First-principles data

- Ba$_{2}$O$_{22}$Ti$_{13}$ in P2$_{1}$: r2SCAN+U calculated band gap 0.8 eV
- Ca2MgZn2 in C2/c: r2SCAN width of hyperbolic range 0.00 eV, mean interband ε2 from 800 to 2500 nm 47
- WPdPt4 in Pmmm: r2SCAN absorption of a small sphere in water (400 to 700 nm) 9.1 μm²/μm³, absorption of a small sphere in water (700 to 1350 nm) 2.6 μm²/μm³
- C$_{12}$H$_{14}$N$_{6}$O in Cc: r2SCAN+rVV10 distance to the next valence band 0.00 eV
- Ir$_{4}$SrY in F$\bar{4}$3m: r2SCAN (remark: metallic, and in good metals electrons carry most of the heat) bulk over shear modulus 2.94, longitudinal sound speed 4.37 km/s, transverse sound speed 2.11 km/s, mean sound speed 2.37 km/s, Debye temperature 268 K, minimum lattice thermal conductivity 0.69 W/(m K)
- F$_{6}$FrMnZn in Imma: r2SCAN+U nearest neighbours (Mn–F) 1.87 Å, nearest neighbours (Zn–F) 1.94 Å, nearest neighbours (Fr–F) 3.10 Å
- Ag$_{2}$PaRb$_{2}$Te$_{4}$ in C2/m: r2SCAN+rVV10 electron density of states mass 7.8 m_e, effective density of conduction states at 300 K 5.5e+20 per cm³, distance to the next conduction band of its spin 0.08 eV, hole density of states mass 20 m_e, effective density of valence states at 300 K 2.3e+21 per cm³, distance to the next valence band of its spin 0.30 eV
- FrHg3Cl7 in C2/m: r2SCAN+rVV10 calculated band gap 2.6 eV
- Ag$_{2}$F$_{2}$O$_{5}$P$_{2}$ in C2/c: r2SCAN+rVV10 bulk over shear modulus 3.58, longitudinal sound speed 3.50 km/s, transverse sound speed 1.58 km/s, mean sound speed 1.78 km/s, Debye temperature 225 K, minimum lattice thermal conductivity 0.67 W/(m K)
- trigonal selenium: HSE06 calculated least direct gap 1.73 eV, calculated band gap with spin-orbit coupling 1.55 eV [observed: smallest direct gap = 1.95 eV (at an unstated temperature), band gap = 1.8 eV (grey (trigonal))]
- Au$_{5}$InZn$_{4}$ in P4/mmm: r2SCAN states at the Fermi level per eV per atom of its element (Au 5d) 0.054, states at the Fermi level per eV per atom of its element (Zn 3d) 0.005, states at the Fermi level per eV per atom of its element (In 5s) 0.21, states at the Fermi level per eV per atom of its element (In 5p) 0.26
- Al$_{13}$Mg$_{7}$ in P$\bar{3}$m1: r2SCAN formation energy 0.0 eV per atom